First-principles data

We ran PBE on Pb₂HfTiO₆ (I4/m) (-1.5% [100] uniaxial strain) and found that its unit cell dimension c is 8.194 angstrom, its D_calc is 9.258 g/cc, its mean nearest-neighbour distance is 2.127 angstrom, its shortest Pb–neighbor distance in the first coordination shell is 2.651 angstrom, its maximum first-shell bond length around lead is 3.102 angstrom and its average lateral strain is 0.440 %.
When CdZn₂S₂Se (I4̄m2) (+1% [100] uniaxial strain) is calculated with PBEsol, the unit cell dimension c is 16.84 angstrom, the D_calc is 4.831 g/cc, the mean nearest-neighbour distance is 2.390 angstrom, the shortest Zn–neighbor distance in the first coordination shell is 2.345 angstrom, the maximum first-shell bond length around zinc is 2.439 angstrom and the average lateral strain is -0.319 %.
When YScAlN₃ (P3m1) (under biaxial strain of -2.4% in the (101̄0) plane) is calculated with PBEsol, the unit cell dimension c is 7.516 angstrom, the D_calc is 5.154 g/cc, the mean nearest-neighbour distance is 2.161 angstrom, the shortest Al–neighbor distance in the first coordination shell is 2.083 angstrom, the maximum first-shell bond length around aluminum is 2.230 angstrom and the perpendicular strain ε_⊥ along the (101̄0) normal is 1.782 %.
When CuPt-ordered In₂AsSb (under biaxial strain of +1% in the (101̄0) plane) is calculated with PBEsol, the unit cell dimension c is 22.10 angstrom, the D_calc is 5.566 g/cc, the mean nearest-neighbour distance is 2.696 angstrom, the shortest In–neighbor distance in the first coordination shell is 2.651 angstrom, the maximum first-shell bond length around indium is 2.842 angstrom and the perpendicular strain ε_⊥ along the (101̄0) normal is -0.785 %.
As measured, unstrained Na2PtH4 (I4/mmm) has a = 5.27, c = 6.8 Å (diffraction). We ran PBEsol on Na2PtH4 (I4/mmm) (+3% biaxial strain in the (100) plane) and found that its unit cell dimension c is 6.846 angstrom, its D_calc is 4.342 g/cc, its mean nearest-neighbour distance is 1.897 angstrom, its shortest Pt–neighbor distance in the first coordination shell is 1.651 angstrom, its maximum first-shell bond length around platinum is 1.651 angstrom and its perpendicular strain ε_⊥ along the (100) normal is -1.265 %.
When TiIn3O6 (R3) (+3.6% uniaxial strain along [11-20]) is calculated with PBEsol, the unit cell dimension c is 14.11 angstrom, the D_calc is 6.549 g/cc, the mean nearest-neighbour distance is 2.052 angstrom, the shortest In–neighbor distance in the first coordination shell is 2.124 angstrom, the maximum first-shell bond length around indium is 2.404 angstrom and the average lateral strain is -1.314 %.
We ran PBEsol on PbRuO₄ (P4̄2₁m) (under biaxial strain of -2% in the (100) plane) and found that its unit cell dimension c is 6.513 angstrom, its D_calc is 8.449 g/cc, its mean nearest-neighbour distance is 1.965 angstrom, its shortest Ru–neighbor distance in the first coordination shell is 1.915 angstrom, its maximum first-shell bond length around ruthenium is 1.988 angstrom and its perpendicular strain ε_⊥ along the (100) normal is 2.586 %.
We ran r²SCAN on SnSi₂ (P6/mmm) (remark: doubtful) and found that its unit cell dimension c is 4.150 angstrom.
We ran r²SCAN on Mg₃Cd₃SeTe₅ (P3m1) (under biaxial strain of +3.6% in the (101̄0) plane) and found that its unit cell dimension c is 23.07 angstrom, its D_calc is 4.514 g/cc, its mean nearest-neighbour distance is 2.777 angstrom, its shortest Cd–neighbor distance in the first coordination shell is 2.728 angstrom, its maximum first-shell bond length around cadmium is 2.895 angstrom and its perpendicular strain ε_⊥ along the (101̄0) normal is -3.468 %.
When Hg₂BiBr (R3̄m) (2 GPa) is calculated with PBE (remark: doubtful), the unit cell dimension c is 21.98 angstrom.
We ran PBEsol on ZrTaC₂ (R3̄m) (remark: doubtful) and found that its unit cell dimension c is 15.82 angstrom.
When HgInAlTe₄ (I4̄) (+2.4% [110] uniaxial strain) is calculated with PBEsol, the unit cell dimension c is 12.06 angstrom, the D_calc is 6.115 g/cc, the mean nearest-neighbour distance is 2.691 angstrom, the shortest Te–neighbor distance in the first coordination shell is 2.635 angstrom, the maximum first-shell bond length around tellurium is 2.845 angstrom and the average lateral strain is -0.572 %.
Experimentally, unstrained BaTiO3 (tetragonal, P4mm) has a = 3.994, c = 4.022 Å (polycrystal, X-ray diffraction). When tetragonal BaTiO₃ (-2% [100] uniaxial strain) is calculated with r²SCAN (remark: doubtful), the unit cell dimension c is 4.167 angstrom and the shortest O–neighbor distance in the first coordination shell is 1.815 angstrom.
When Ba2ZrTiO6 (P4/mmm) (-1.6% biaxial strain in the (100) plane) is calculated with PBEsol, the unit cell dimension c is 4.040 angstrom, the D_calc is 6.359 g/cc, the mean nearest-neighbour distance is 2.155 angstrom, the shortest Zr–neighbor distance in the first coordination shell is 2.020 angstrom, the maximum first-shell bond length around zirconium is 2.094 angstrom and the perpendicular strain ε_⊥ along the (100) normal is 1.053 %.
In experiments on unstrained C (P63/mmc), a = 2.518, c = 4.183 Å (polycrystal, XRD Rietveld refinement). In experiments on unstrained C (hexagonal diamond, P63/mmc), the density is 3.51 g/cm³ (theoretical density). We ran PBE on hexagonal diamond (C) (under biaxial strain of -3% in the (101̄0) plane) and found that its unit cell dimension c is 4.055 angstrom, its D_calc is 3.702 g/cc, its mean nearest-neighbour distance is 1.509 angstrom, its shortest C–neighbor distance in the first coordination shell is 1.509 angstrom, its maximum first-shell bond length around carbon is 1.536 angstrom and its perpendicular strain ε_⊥ along the (101̄0) normal is 0.305 %.
When unstrained Ba2CaWO6 (I4/m) is measured, a = 5.93, c = 8.397 Å (diffraction). We ran r²SCAN on Ba₂CaWO₆ (I4/m) (under biaxial strain of -3% in the (110) plane) and found that its unit cell dimension c is 8.210 angstrom, its D_calc is 6.900 g/cc, its mean nearest-neighbour distance is 2.114 angstrom, its shortest Ca–neighbor distance in the first coordination shell is 2.202 angstrom, its maximum first-shell bond length around calcium is 2.353 angstrom and its perpendicular strain ε_⊥ along the (110) normal is 1.965 %.
When Ge₅SiN₈ (R3̄m) (under biaxial strain of +2% in the (101̄0) plane) is calculated with PBEsol, the unit cell dimension c is 14.38 angstrom, the D_calc is 5.993 g/cc, the mean nearest-neighbour distance is 1.927 angstrom, the shortest Ge–neighbor distance in the first coordination shell is 1.902 angstrom, the maximum first-shell bond length around germanium is 2.025 angstrom and the perpendicular strain ε_⊥ along the (101̄0) normal is -0.874 %.
When CuMnSb (I4̄m2) (under biaxial strain of +1% in the (100) plane) is calculated with PBE, the unit cell dimension c is 6.114 angstrom, the D_calc is 6.984 g/cc, the mean nearest-neighbour distance is 2.640 angstrom, the shortest Cu–neighbor distance in the first coordination shell is 2.639 angstrom, the maximum first-shell bond length around copper is 2.655 angstrom and the perpendicular strain ε_⊥ along the (100) normal is -0.826 %.
When Sc₂InHf₂N₅ (R3̄m) (-1% [112̄0] uniaxial strain) is calculated with PBE, the unit cell dimension c is 43.48 angstrom, the D_calc is 8.040 g/cc, the mean nearest-neighbour distance is 2.262 angstrom, the shortest Sc–neighbor distance in the first coordination shell is 2.260 angstrom, the maximum first-shell bond length around scandium is 2.284 angstrom and the average lateral strain is 0.206 %.
We ran PBEsol on CsHClF (Ima2) (under biaxial strain of -1.5% in the (010) plane) (remark: doubtful) and found that its unit cell dimension c is 6.589 angstrom, its shortest F–neighbor distance in the first coordination shell is 1.031 angstrom and its maximum first-shell bond length around fluorine is 1.031 angstrom.
In experiments on unstrained Cu2ZnSnS4 (kesterite, I-42m), a = 5.427, c = 10.848 Å (powder, X-ray diffraction) and the density is 4.567 g/cm³ (powder, X-ray density, X-ray diffraction). When stannite-type Cu₂ZnSnS₄ (under biaxial strain of +1.6% in the (100) plane) is calculated with PBE, the unit cell dimension c is 11.13 angstrom, the D_calc is 4.406 g/cc, the mean nearest-neighbour distance is 2.352 angstrom, the shortest Cu–neighbor distance in the first coordination shell is 2.325 angstrom and the maximum first-shell bond length around copper is 2.328 angstrom.
We ran PBE on Sr₃Ti₂SnO₉ (P4/mmm) (+1.2% [100] uniaxial strain) and found that its unit cell dimension c is 11.94 angstrom, its D_calc is 5.336 g/cc, its mean nearest-neighbour distance is 2.140 angstrom, its shortest O–neighbor distance in the first coordination shell is 1.936 angstrom, its maximum first-shell bond length around oxygen is 2.086 angstrom and its average lateral strain is -0.273 %.
When LaYO₃ (P3m1) (under biaxial strain of -1% in the (101̄0) plane) is calculated with PBEsol, the unit cell dimension c is 5.852 angstrom, the D_calc is 6.307 g/cc, the mean nearest-neighbour distance is 2.300 angstrom, the shortest O–neighbor distance in the first coordination shell is 2.194 angstrom, the maximum first-shell bond length around oxygen is 3.097 angstrom and the perpendicular strain ε_⊥ along the (101̄0) normal is 1.336 %.
When Hf4ZrN5 (R-3m) (+2% biaxial strain in the (010) plane) is calculated with PBEsol, the unit cell dimension c is 39.80 angstrom, the D_calc is 12.40 g/cc, the mean nearest-neighbour distance is 2.248 angstrom, the shortest Hf–neighbor distance in the first coordination shell is 2.224 angstrom, the maximum first-shell bond length around hafnium is 2.299 angstrom and the perpendicular strain ε_⊥ along the (010) normal is -1.342 %.